Computed values

crystal; space group; case; theory; cell volume per atom [Å³ per atom]; expt.
MnVAsSb; #156; pressure: 6 GPa; PET-OMat-S (machine-learned potential); 16.9; -
WC-type NbN; -; -; revPBE; 11.0; volume = 10.44 Å³/atom (diffraction)
CuInSe2; #25; -; DFT (PBE); 25.4; CuInSe2 (I-42d): volume = 24.26 Å³/atom (diffraction)
LiIrIn2; #225; -; PET-OMat-S (machine-learned potential); 17.5; volume = 16.88 Å³/atom (diffraction)
Hf3Al3C5; P63/mmc; -; DFT (PBE); 12.0; -
FeB-type TiSi; #62; -; PET-OMat-S (machine-learned potential); 14.9; -
Cs4MgNi3F12; #166; -; PBE+U; 16.3; -
Hf2ZrTiO8; Cm; -3% biaxial strain in the (010) plane; DFT (PBEsol); 12.8; -
AuPO2; R-3m; -; DFT (PBEsol); 12.8; -
NbCoAl2; P4/mmm; spins alternating (001) planes; DFT (PBEsol); 14.1; -
Mg2AgBiO4; #26; -; MACE-MPA-0 (machine-learned potential); 14.0; -
A15 Mo3Si; #223; biaxially strained by -1% in the (110) plane; CHGNet 0.3.0 (machine-learned potential); 14.9; unstrained Mo3Si (Pm-3n): volume = 14.58 Å³/atom (diffraction)